Simulation summary

NbScSrBaO₆ (space group Cm); GW (G0W0@HSE06); calculated lowest direct band-gap energy E_dir 4.960 eV
ordered Ba₀.₅Ca₀.₅Se (space group P6₃/mmc), in the BaCaS₂ lattice; DFT-HSE06 (remark: without LO-TO splitting); maximum zone-center phonon frequency (no LO-TO splitting) 274 cm⁻¹
Cu₂SiS₂Te (space group Imm2), at 8 GPa; DFT-PBEsol (remark: doubtful); ε∞ (isotropic average) 10.60; directionally averaged long-wavelength refractive index 3.255
Cd3HgZn2Te6 (space group P3m1), at 0.5 GPa; Stillinger-Weber (force field); V/N 31.6 Å³/atom
TiRh2Ge2 (space group I4/mmm), +3% biaxial strain in the (001) plane; DFT-PBEsol (remark: without LO-TO splitting); maximum zone-center phonon frequency (no LO-TO splitting) 338 cm⁻¹
Ir₃CaB (space group Pm3̄m); DFT-HSE06; calculated energy gap 0.00 eV
TaIn₂KSe₄ (space group I4̄2m); DFT-r2SCAN; ε∞ (isotropic average) 6.804; directionally averaged long-wavelength refractive index 2.608
InPt₂TiCa (space group I4̄m2); DFT (LDA); N(E) within ~0.2 eV of EF 0.925 states/eV per atom
Ag₂PdY₃ (space group P3̄m1); r2SCAN+SOC; heat of formation -0.52 eV per atom
Pt₂CsFr₃H₄ (space group Amm2), -1.5% biaxial strain parallel to (100); DFT-PBEsol; V/N 25.0 Å³/atom
wurtzite zinc telluride, -1.2% biaxial strain parallel to (0001); DFT (LDA); energy relative to the unstrained structure 2.971 meV per atom; average in-plane normal stress (+ tensile, − compressive) -1.485 GPa
ordered Zr₀.₅Ti₀.₅Te₃ (space group Pm); rev-vdW-DF2; V/N 29.1 Å³/atom
Ge₃Pb₃C₂ (space group Cm); PET-OMat-S (machine-learned potential) (remark: without LO-TO splitting); maximum zone-center phonon frequency (no LO-TO splitting) 587 cm⁻¹
V2NiSi (space group P4/mmm); DFT-r2SCAN; V/N 12.0 Å³/atom
ScYO₂ (space group R3̄m), at 12 GPa; HISS; lowest ω_opt(Γ) (< 0 if imaginary) 153.1 cm⁻¹
cesium hexachloroantimonate(V) (space group R3̄), +2.4% biaxial strain parallel to (0001); WC; V/N 31.9 Å³/atom
ScLiSTe (space group R-3m); DFT-r2SCAN; V/N 22.5 Å³/atom
Al₂Ga₂InP₅ (space group I4̄m2); DFT-PBEsol; heat of formation -0.42 eV per atom
Cd₃Sn₂SSe₄ (space group Imm2), in the Zn₂Cd₃SSe₄ lattice; DFT-PBEsol; ⟨dNN⟩ 2.571 Å; average distance from the Sn site to its 4 nearest neighbors 2.728 Å
PbNa₂Br₄ (space group Cmmm); DD-RSH-CAM; calculated lowest direct band-gap energy E_dir 5.464 eV
rhombohedral BTO, at 10 GPa; AM05; V/N 12.0 Å³/atom; vs measured: BaTiO3 (R3m) at ambient pressure: volume = 12.84 Å³/atom (diffraction)
Sn₂AgTi₆ (space group P6̄2m); DFT-HSE06; N(E) within ~0.2 eV of EF 0.678 states/eV per atom
Al₂Pd (space group I4/mmm); PBEsol+DMFT; maximum PM-phase persistent d-shell moment 0.014 μB; maximum equal-time d-shell moment 0.736 μB; effective mass enhancement 1.007
monoclinic nickel(II) tungstate, +1% biaxial strain parallel to (001); DFT-HSE06 (remark: not the ground state); longest W–X distance (X = first-shell neighbor) 2.127 Å; strain component in the direction normal to (001) -0.699 %
Ti₃SSe₃Te₂ (space group P3m1); DFT (LDA); calculated energy gap 0.00 eV
IrWNbO₉ (space group P3m1); PET-OMat-S (machine-learned potential); V/N 14.5 Å³/atom
Al₆GaBN₈ (space group P4̄m2); PET-OMat-S (machine-learned potential); heat of formation -1.19 eV per atom
Bi₂NiLa (space group P4/nmm); rev-vdW-DF2; heat of formation -0.59 eV per atom
AlW₄Ge (space group I422); DFT-r2SCAN (remark: without LO-TO splitting); maximum zone-center phonon frequency (no LO-TO splitting) 475 cm⁻¹
Ca2N2H (space group C2/c); DFT (LDA); calculated energy gap 0.00 eV
ZnAu₂Ag₃ (space group P4/mmm); DFT-HSE06 (remark: doubtful: it includes the strain energy of another functional's geometry); heat of formation -0.04 eV per atom
Pt₂NaSe₃ (space group R3̄m); SCAN; me* 0.31 m₀